Task: estimate the PBEsol result for Ag2InGaSSe3 in #1 (remark: doubtful: the gap is so narrow that the bands may be inverted).
Answer: electron band mass 0.04 m_0

Q: What does r²SCAN+D3(BJ)+SOC give for Ti3Si in Pmmn?
A: The cell volume per atom is 15.1 Å³ per atom.

Task: estimate the LDA result for Ca2AuO2Br in R-3m (remark: doubtful).
Answer: hole eff. mass (directional harmonic avg.) 6.589 m_0

Q: What does LAK give for SrMg2Zn2 in #12?
A: The N(E) within ~0.2 eV of E_F is 0.592 states/eV per atom.

Q: What does HSE06 give for CaAuZn2Ge in #107 (remark: doubtful: it includes the strain energy of another functional's geometry)?
A: The enthalpy of formation is -0.46 eV/atom.

Task: estimate the HSE06 result for TaV3Ga4 in Cm.
Answer: computed E_gap 0.00 eV

Task: estimate the WC result for CaAg2Se4 in I41/a.
Answer: cell volume per atom 23.7 Å³ per atom

Q: What does PET-OMat-S (machine-learned potential) give for Ir2Mg3 in P-3m1?
A: The lowest optical phonon frequency at Γ (imaginary shown as negative) is 79.42 1/cm.

Q: What does AM05 give for Al5P4As in #119 (-3.6% uniaxial strain along [100])?
A: The computed minimum direct band gap is 1.312 eV.

Q: What does PBEsol0 give for Pb3MgSnTe5 in #160?
A: The computed minimum direct band gap is 1.357 eV.

Q: What does r²SCAN give for barium stannate in #167?
A: The highest phonon frequency at q = 0 for the cell used in the calculation is 754.0 1/cm.

Task: estimate the PET-OMat-S (machine-learned potential) result for graphitic zinc oxide.
Answer: cell volume per atom 11.9 Å³ per atom
Experiment gives ZnO (P63mc) a volume of 11.90 Å³/atom (293 K, diffraction).